r²SCAN run on LiAg2SbS4 [I-4], +0.5% uniaxial strain along [110] finished: softest optical mode frequency at q = 0 (negative if unstable) = 27.62 cm^-1
r²SCAN run on ordered CdGeAs1.5P0.5 [C2] finished: m_e* = 0.04 m_e
r²SCAN run on Ca3Ag2Al [Cmmm] finished: enthalpy of formation = -0.26 eV atom⁻¹
r²SCAN run on Mg2Co3Ga [R-3m], -1% biaxial strain in the (0001) plane (remark: without LO-TO splitting) finished: highest Γ-point phonon frequency = 346 cm^-1
AM05 run on Pt2CuIn [I4/mmm] finished: mean atomic volume = 15.0 A^3/atom
PBEsol+DMFT run on Heusler MnRh2Ge [Fm-3m] finished: largest lasting magnetic moment of any d shell in the paramagnetic regime = 3.894 μ_B, largest equal-time local magnetic moment of any d shell = 3.999 μ_B
r2SCAN+D3(BJ) run on cubic gallium nitride, -2% biaxial strain in the (110) plane finished: E(ε) − E(0) = 12.28 meV atom⁻¹, average in-plane normal stress (+ tensile, − compressive) = -8.702 GPa
LDA run on SC16 gallium arsenide finished: mean atomic volume = 20.4 A^3/atom [expt.: GaAs (F-43m): volume = 22.59 Å³/atom (diffraction)]
HSE06 run on In2PtAg [P4/mmm] finished: DOS near E_F (about ±0.2 eV) = 0.243 states/eV per atom
GGA-PBEsol run on NbOsSb [F-43m] finished: G_VRH = 76.08 GPa, polycrystalline Young's modulus (Hill) = 202.6 GPa, elastic stiffness constant C11 = 299.4 GPa, elastic stiffness constant C12 = 151.3 GPa, elastic stiffness constant C44 = 77.49 GPa
MACE-MPA-0 (machine-learned potential) run on YScIn2N4 [Cmmm] finished: bulk modulus = 170 GPa
GGA-PBEsol run on T2-MgAl2C2 finished: bulk modulus = 139 GPa
GGA-PBEsol run on CsKBaMnBr6 [P3m1] finished: total magnetic moment per atom = 0.50 μ_B/atom
r2SCAN+D3(BJ) run on CdGaSbS [R3m] finished: calculated bandgap energy = 0.51 eV
rev-vdW-DF2 run on Ca2SnTe3 [P-3m1] finished: mean atomic volume = 32.8 A^3/atom
BLYP run on Na3Ag3Sb2 [R-3m] finished: mean atomic volume = 28.3 A^3/atom